Simulation summary

When CdSe (P63mc) is measured, the volume is 28.05 Å³/atom (diffraction). At the PET-OMat-S+D3(BJ) (machine-learned potential) level, zinc-blende CdSe in F-43m shows a cell volume per atom of 28.7 Å³/atom.

At the r2SCAN+rVV10 level, monoclinic Al2B4N5As in Cm, #8 (remark: doubtful: the cells may differ in a second way, such as a distortion that only some of them made, so their differences needn't come from the stated change) shows a mass density of 3.603 g/cm³, an average nearest-neighbor distance of 1.603 angstrom, an a of 11.77 angstrom, a unit-cell parameter b of 2.661 angstrom, a lattice parameter c of 8.531 angstrom and a β angle of the conventional unit cell of 123.3 deg.

According to PBEsol, monoclinic Mg3ZnO4 in C2/m, #12 (-1.2% biaxial strain in the (001) plane) has an electron effective mass m* of 0.32 m_0.

Measurements on unstrained HfSiO4 (I41/amd) find a volume of 10.73 Å³/atom (diffraction). At the LDA level, HfSiO4 in R-3m (+1.5% biaxial strain in the (0001) plane) shows a cell volume per atom of 23.0 Å³/atom.

In experiments on AlN (P63mc), the volume is 10.43 Å³/atom (diffraction). According to PBEsol, zinc blende AlN has a cell volume per atom of 10.6 Å³/atom.

According to PBEsol, monoclinic Cu2NI in C2, #5 has a ⟨d⟩ from the I site to its 2 NNs of 2.610 angstrom.

According to HSE06, an ultrathin sheet of Ga2TeSe (-0.5% biaxial strain in its plane) (remark: doubtful) has a VBM depth below vacuum of 5.97 eV.

At the PET-MAD-S 1.6 (machine-learned potential) level, tetragonal AgCuSn in I4/mmm, #139 (-1% uniaxial strain along [110]) shows a total energy per atom referenced to zero strain of 0.363 meV/atom and a σ (uniaxial, tension positive) of -0.608 GPa.

At the HSE06@PBE level, trigonal In2AlP3 in P3m1, #156 shows a calculated VBM–CBM gap of 1.94 eV.

At the PBE level, cubic WS3 in Pm-3m, #221 shows a compression modulus of 96 GPa.

At the PBEsol level, trigonal AgCu2Au in P3m1, #156 (+2.4% biaxial strain in the (10-10) plane, other dimensions held) (remark: doubtful) shows a total energy per atom referenced to zero strain of 12.97 meV/atom and a half-trace of the in-plane stress tensor (compression negative) of 6.839 GPa.

According to r2SCAN, rhombohedral In5NAs4 in R3m, #160 has a cell volume per atom of 25.8 Å³/atom.